r2SCAN+U run on V2LiO5 (Pmn21) finished: energy of formation = -2.41 eV/atom
r2SCAN+rVV10 run on MnLiTe2 (P3m1) finished: energy of formation = -0.54 eV/atom
r2SCAN run on FeLu2S4 (I41/amd) finished: volume = 22.5 Å³/atom; vs measured: FeLu2S4 (Fd-3m): volume 22.54 Å³/atom (diffraction)
HSE06 run on ordered CdTe0.75Se0.25 (I-42m) finished: calculated least direct gap = 1.42 eV, density = 5.60 g/cm³, energy above competing phases = 7 meV/atom
PBE run on Zr6GeSb2 (P-62m) finished: density = 7.24 g/cm³, energy above competing phases = -27 meV/atom, cohesive energy = 5.85 eV/atom, states at Fermi level = 0.35 per eV per atom
r2SCAN+rVV10 run on RuBaO4 (I41/a) finished: volume = 16.4 Å³/atom
PBE run on ScSnS2Br (Pnma) finished: volume = 26.7 Å³/atom
r2SCAN+rVV10 run on SnAl2Te4 (P4/nbm) finished: volume = 31.2 Å³/atom
r2SCAN+rVV10 run on Tl4Pb3Se5 (R-3m) finished: volume = 30.7 Å³/atom
PBE run on Mn2Ni4RhCu (I4/mmm) finished: energy of formation = -0.07 eV/atom
G₀W₀@HSE06 run on TiLi4O4 (Cmcm) finished: least direct gap by G0W0 from HSE06 = 8.18 eV, excess of the least direct gap over the band gap by G0W0 from HSE06 = 0.02 eV
HSE06 run on NbI4 (Cmc21) finished: calculated least direct gap = 1.07 eV
r2SCAN run on AlCo3Y2 (R32) finished: largest atomic moment = 1.70 μB, magnetisation = 0.42 T, size of the spin polarisation at Fermi level = 30 %, lead of parallel spins over the best other order = 30 meV per magnetic atom
r2SCAN+rVV10 run on MgOHCl (P63mc) finished: volume = 12.6 Å³/atom
r2SCAN run on CoCuKO3 (C2/c) finished: lead of parallel spins over the best other order = -23 meV per magnetic atom
PBE force theorem, Monte Carlo run on NiCo3 (P63/mmc), transition: Curie finished: Curie temperature by the force theorem = 1384 K; vs measured: NiCo3 (fcc, Fm-3m): Curie temperature 1255 K (specific heat)